Calculated properties

At the MACE-MPA-0 (machine-learned potential) level, PdNi2In in No. 123 shows a heat of formation of -0.2 eV/atom.
At the PET-OMat-S (machine-learned potential) level, HfIn3 in Fmmm shows a maximum phonon frequency at Γ (simulation cell) of 155.8 1/cm.
At the vdW-DF3-opt2 level, NbRuIrCo in No. 47 shows an electronic DOS in a window of about ±0.2 eV centered on the Fermi energy of 0.856 states/eV per atom and a mean Fermi velocity ⟨vF⟩ of 4.109 10⁵ m/s.
According to PET-OMat-S (machine-learned potential), Ti3Fe6InGa2 in No. 71 has a K0 of 150 GPa.
According to DFT-PBEsol, TaS in No. 187 has a K0 of 216 GPa.
According to DFT (r2SCAN), SrMgPtGe2 in No. 119 (under biaxial strain of +2.25% in the (001) plane) has an electronic DOS in a window of about ±0.2 eV centered on the Fermi energy of 0.342 states/eV per atom, an E_strain of 7.960 meV atom⁻¹ and a mean in-plane stress (negative in compression) of 2.616 GPa.
According to revTPSS, LaTeI in No. 129 has a theoretical band gap of 0.7 eV.
At the DD-r2SCANH level, beta-cristobalite SiO2 in No. 122 (under +1.5% shear between [110] and [001]) shows a theoretical minimum direct band gap of 10.56 eV. When unstrained SiO2 (P42/mnm) is measured, the optical gap is 8.75 eV (single crystal, 290 K, optical absorption threshold).
At the SCAN level, LiCuIn2Se4 in I-42m shows a theoretical band gap of 0.6 eV. When LiCuIn2Se4 (alloy, I-42d) is measured, the band gap is 1.5 eV.
At the DFT (r2SCAN) level, BaAg2PtAu in No. 107 (lattice fixed to that of BaMg2PtAu) shows a c-axis resistivity–mean free path product of 14.13 10⁻¹⁶ Ω m².
At the r2SCAN+D3(BJ) level, B5P2AsBi2 in No. 5 (10 GPa) shows a theoretical band gap of 1.0 eV.
According to DFT-PBEsol, Hg2SnGeAsP3 in No. 1 has a transverse elastic wave velocity in the polycrystal of 2.202 km s⁻¹ and a θD from elastic constants of 252.9 K.
According to DFT (r2SCAN), B5Bi2As2Sb in R3m (+2% biaxial strain in the (0001) plane, other dimensions held) has an average nearest-neighbour interatomic distance of 2.191 Å, a minimum distance from Sb to its nearest neighbors of 2.258 Å and a largest Sb–ligand distance in the first coordination shell of 2.284 Å.
At the r2SCAN+D3(BJ) level, SnZr3SeTe7 in Pm (remark: without LO-TO splitting) shows a highest optical phonon frequency at Γ of 230 1/cm.
According to DFT-PBEsol, YScGe2O7 in No. 5 has a lowest q = 0 optical phonon frequency ν_opt (minus sign if imaginary) of 79.09 1/cm, an average high-frequency dielectric constant of 3.770 and a mean long-wavelength refractive index of 1.942.
At the DFT-PBEsol level, VZn3 in Cmcm shows a cell volume per atom of 14 A^3/atom. When VZn3 (Pm-3m) is measured, the volume is 14.24 Å³/atom (diffraction).
According to DFT (r2SCAN), CuGaSe2 in P-4m2 has a calculated density of 5.542 g/cm^3, an average nearest-neighbour interatomic distance of 2.408 Å, an a-axis lattice constant of 3.932 Å, a lattice parameter c of 5.644 Å and a mean distance d_avg of the 4 nearest atoms from the Ga site of 2.444 Å. When CuGaSe2 (chalcopyrite, I-42d) is measured, the density is 5.56 g/cm³.
At the SevenNet-l3i5 (machine-learned potential) level, Cs2Ga2As2O in No. 12 shows a heat of formation of -0.8 eV/atom.
According to DFT (r2SCAN), AlBP2 in R3m has a theoretical band gap of 0.9 eV.
At the DFT (r2SCAN) level, Cr6O in No. 162 shows a cell volume per atom of 11 A^3/atom.
At the HSEsol level, ScRhNiHg in No. 216 (remark: without LO-TO splitting) shows a highest optical phonon frequency at Γ of 219 1/cm.
According to SCAN+rVV10, MgCuTeF in No. 129 has a cell volume per atom of 16 A^3/atom.
According to DFT-PBEsol, Cd3HgS4 in No. 215 has a cell volume per atom of 25 A^3/atom.
At the mBEEF level, LaRh2Ge2 in I4/mmm (remark: doubtful: it includes the strain energy of another functional's geometry) shows a heat of formation of -1.0 eV/atom.